First-principles data

Crystal & Space group & Functional & Result & lab value \\
\hline
monoclinic ordered SnSe0.5S0.5 & P21/m, monoclinic & hybrid DFT (HSE06) & computed least direct gap 1.08 eV & - \\
tetragonal Pb2Se5TaTl & I4/mcm, tetragonal & DFT (r2SCAN) & density 7.66 g/cm³; energy above competing phases 152 meV/atom; cohesive energy 3.73 eV/atom & - \\
cubic CdIn2S4 & Fd-3m, cubic & DFT (r2SCAN) & volume 23.2 Å³/atom & volume 22.48 Å³/atom (diffraction) \\
triclinic CuRhSe3Te & P-1, triclinic & DFT (r2SCAN) & magnetic moment 0.00 μB/atom & - \\